crystal, symmetry, lab value, functional, volume [Å³/atom]
Co2NiPt, P4/mmm, -, r2SCAN meta-GGA, 12.1
Ba7Bi2Te4, P1, -, r2SCAN+rVV10, 43.5
Sc7Hg4B12, No. 187, -, r2SCAN meta-GGA, 13.0
chalcopyrite ZnGeP2, -, volume = 20.05 Å³/atom (diffraction), r2SCAN meta-GGA, 19.9
BaCdS2, No. 62, volume = 26.38 Å³/atom (diffraction), r2SCAN+rVV10, 26.3
CsInBr3, P21/c, -, HSE06+D3, 36.5
LiSrCaZnPN4, No. 4, -, r2SCAN meta-GGA, 13.3
LuBi2O4Cl, P4/mmm, volume = 16.18 Å³/atom (diffraction), r2SCAN+U, 16.4